Calculated properties

With Stillinger-Weber (force field), we obtain for ordered Hg0.2Cd0.8Se0.4Te0.6 [R3m] a lowest zone-centre optic mode frequency (negative when imaginary) of 29.57 1/cm.

With PET-OMat-S (machine-learned potential), we obtain for CaCd2AsSb [P3m1] a V/N of 27.1 Å³/atom.

Calculations on Nb3TiC2P2 [P3m1] with HSE12s+SOC yield a V/N of 13.0 Å³/atom.

Calculations on Ti4InN2S [P-6m2] (-2.4% biaxial strain in the (11-20) plane) with MVS yield a density of states within about 0.2 eV of the Fermi energy of 0.492 states/eV per atom.

With rSCAN, we obtain for GaAu4Ca5 [P4/mmm] (in the Ca5Au4Mg lattice) (remark: doubtful) a density of states within about 0.2 eV of the Fermi energy of 0.677 states/eV per atom.

Calculations on Cs2AlF6 [P-3m1] (at 15 GPa) with r2SCAN meta-GGA yield a V/N of 13.3 Å³/atom.

With SCAN0, we obtain for BiMnFr [P4/nmm] a calculated lowest direct band-gap energy E_dir of 1.635 eV and a maximum atom-resolved spin moment of 4.467 μ_B.

With TPSS, we obtain for CaCu4P2 [P42/mnm] a density of states within about 0.4 eV of the Fermi energy of 0.202 states/eV per atom.

Calculations on HgCl2 [Cmc21] with DFT-LDA yield a calculated lowest direct band-gap energy E_dir of 2.688 eV. When HgCl2 (Pnma) is measured, the band gap is 4.4 eV.

With r2SCAN meta-GGA, we obtain for Zn2SbPO6 [Cmcm] a theoretical density of 5.165 g cm⁻³, an avg. NN distance rNN of 1.785 Å, a lattice constant a of 7.791 Å, a b of 12.00 Å, a cell parameter along the c axis of 5.217 Å and a ⟨dNN⟩ (Zn site, 5-fold coordination) of 2.046 Å.

Calculations on Au4V [C2/m] (-2.4% biaxial strain parallel to (001)) with WC yield a density of states within about 0.4 eV of the Fermi energy of 0.744 states/eV per atom and a maximum atom-resolved spin moment of 1.916 μ_B. In the lab, unstrained Au4V (I4/m) shows an ordered moment of 1 μB (for V, pulsed-field magnetization).

Calculations on In2AgAu [P3m1] (pressure: 3 GPa) with MACE-MPA-0 (machine-learned potential) (remark: doubtful: it relaxed to a cell whose proportions differ from the given one's by over 8%) yield a V/N of 21.0 Å³/atom.

With DFT-LDA, we obtain for PdCoIn4 [P4/mmm] a density of states within about 0.2 eV of the Fermi energy of 0.632 states/eV per atom.

Calculations on MgGa2SiAs4 [Fmm2] with SG4 yield a V/N of 22.9 Å³/atom.

Calculations on fluorosilane [P21/c] (applied [001]–[010] shear of +1.5%) with DFT-LDA yield a calculated energy band gap of 5.63 eV.

With r2SCAN+rVV10, we obtain for diniobium nitride [I41/amd] (in the Mo2N lattice) a density of states within about 0.2 eV of the Fermi energy of 0.396 states/eV per atom.

With MACE-MPA-0 (machine-learned potential), we obtain for In2GaAlSb4 [Amm2] (+1% biaxial strain in the (001) plane) a V/N of 33.1 Å³/atom.

With SevenNet-0 (machine-learned potential), we obtain for Zn2GePbP4 [I-4] a V/N of 22.9 Å³/atom.

With r2SCAN meta-GGA, we obtain for ordered Mg0.25Zn0.75Te [P-43m] a C44 of 27.96 GPa, a ν_VRH of 0.303, a polycrystalline longitudinal sound velocity of 3.817 km/s, an isotropic aggregate VS of 2.030 km/s and a θD from the mean sound velocity of 217.7 K.

Calculations on InNiLa [P-62m] with TPSS (remark: doubtful: it includes the strain energy of another functional's geometry) yield a formation energy per atom of -0.45 eV atom⁻¹.

Calculations on TiPdGe [P-62m] (-1% uniaxial strain along [1-100]) with HSE06 hybrid DFT yield a calculated energy band gap of 0.00 eV.

With HISS+SOC, we obtain for silver gallium sulfide [R-3m] (in the AgInS2 lattice) a calculated lowest direct band-gap energy E_dir of 1.227 eV. In the lab, unstrained AgGaS2 (I-42d) shows a band gap of 2.7 eV (77 K, photoluminescence excitation).

Calculations on R-Nb2O5 [C2/m] (-0.75% biaxial strain in the (100) plane) with DFT (PBEsol) yield an electron effective mass of 0.56 m₀. Measurements on unstrained Nb2O5 (phase not stated) find an electron mass of 3 m_e (density-of-states).

Calculations on lanthanum ferrite [Pnma] with r2SCAN meta-GGA (remark: doubtful: it includes the strain energy of another functional's geometry) yield a formation energy per atom of -2.72 eV atom⁻¹. As measured, LaFeO3 (Pnma) has a formation enthalpy of -1351 kJ/mol (compiled experimental thermochemistry).

Calculations on C3H3N7O3 [P-1] with rVV10 yield a formation energy per atom of 0.02 eV atom⁻¹.

With PBEsol+DMFT, we obtain for Ir8Mn [I4/mmm] a largest long-lived d-shell local moment in the paramagnetic state of 1.646 μ_B, a maximum instantaneous local moment of a d shell of 2.627 μ_B and a m*/m_band of 1.660.

Calculations on P [Pm-3m] (at 10 GPa) with rVV10 yield a density of states within about 0.2 eV of the Fermi energy of 0.309 states/eV per atom and an average vF of 15.74 10⁵ m/s.

Calculations on NbTi5C3 [P31m] with PET-OMAD-S (machine-learned potential) yield an arithmetic mean of the Voigt and Reuss shear moduli of 68.15 GPa, a Young's modulus (Voigt–Reuss–Hill average) of 176.4 GPa, a C11 of 326.8 GPa, a C12 of 71.14 GPa, a C13 of 55.86 GPa and a C33 of 272.7 GPa.

With WC, we obtain for TiWSi2C4 [P3m1] (P3m1 configuration, 30% heteroatomic pairs) (remark: doubtful: the average over energy may be far from the value at the Fermi level itself, and can even change the other way) a density of states within about 0.4 eV of the Fermi energy of 0.332 states/eV per atom.

Calculations on BiLu2O2 [I4/mmm] (pressure: 16 GPa) with r2SCAN meta-GGA yield a volume change of -13.71 %.

With rVV10, we obtain for ZnPbTe2 [R3m] (+2% biaxial strain parallel to (0001)) a directionally averaged hole effective mass (harmonic mean) of 0.343 m₀, a strain energy of 4.765 meV atom⁻¹ and a ⟨σ∥⟩ (tension positive) of 1.021 GPa.

With r2SCAN meta-GGA, we obtain for C4H12CuN2O4 [P21/c] (pressure: 2 GPa) a directionally averaged hole effective mass (harmonic mean) of 4.665 m₀ and a maximum atom-resolved spin moment of 0.622 μ_B.